| Crystal | Space group | Case | Method | Remark | Result | measured |
|---|---|---|---|---|---|---|
| CoNb2O6 | P42/mnm | - | optB86b-vdW+U | - | largest local spin magnetic moment μ_spin 2.707 μ_B | - |
| C4H11NO2S | Pmn21 | shear strain of +2.25% between the [100] and [001] directions | CHGNet 0.3.0+D3(BJ) (machine-learned potential) | - | ΔE vs. the undeformed cell 0.137 meV/atom; stress in shear 0.274 GPa | - |
| SnMoS4 | Cm | lattice parameters set to SnMoSe4 values | vdW-DF-cx | - | near-Fermi-level density of states (DOS, window half-width ≈ 0.2 eV) 0.344 states/eV per atom | - |
| Fe4Pt3Pd | Pmmm | - | EAM (force field) | - | volume 13 Å³/atom | - |
| PtZr3S6Se2 | R-3m | +0.8% strain applied along the [0001] axis | GGA-PBEsol | - | ΔE vs. the undeformed cell 0.267 meV/atom; uniaxial stress (+ tensile, − compressive) 0.538 GPa | - |
| CoCu6Al7 | P2/m | - | GGA-PBEsol | - | E_f -0.3 eV/atom | - |
| AsSb | P63mc | - | HSE06+D3(BJ) | - | calculated band gap 0.0 eV | AsSb (R3m): band gap = 0 eV (metallic, no gap) |
| Yb2H3Br | P-3m1 | - | r2SCAN meta-GGA | - | conduction-band effective mass 0.42 m_e | - |
| FeIr8 | I4/mmm | - | PET-OMat-S (machine-learned potential) | - | E_f 0.0 eV/atom | - |
| Ca2NiN2 | C2/m | -1% strain applied along the [010] axis | PBEsol+DMFT | - | calculated band gap 0.0 eV | - |
| SrPbSn2O6 | P42/mcm | - | HSE06 hybrid DFT | - | E_f -1.9 eV/atom | - |
| L12 FePd3 | Pm-3m | ISPIN = 1 | rSCAN | - | near-Fermi-level density of states (DOS, window half-width ≈ 0.4 eV) 2.098 states/eV per atom; energy difference E − E(FM start) 2306 meV per Fe atom | - |
| Sc3Ni2Ag | P4/mmm | - | PET-OMAD-S (machine-learned potential) | - | volume 17 Å³/atom | - |
| IrF4 | Fdd2 | -0.5% (100) biaxial strain | MACE-MPA-0 (machine-learned potential) | doubtful: it relaxed to a cell whose proportions differ from the given one's by over 8% | volume 14 Å³/atom | - |
| Pd4Zn3Al | I4/mmm | - | r2SCAN+SOC | - | near-Fermi-level density of states (DOS, window half-width ≈ 0.2 eV) 0.349 states/eV per atom | - |
| α-LiNbWO6 | - | - | DD-r2SCANH | - | calculated minimum direct band gap 4.490 eV; 50th-percentile optical transition energy 8.219 eV | - |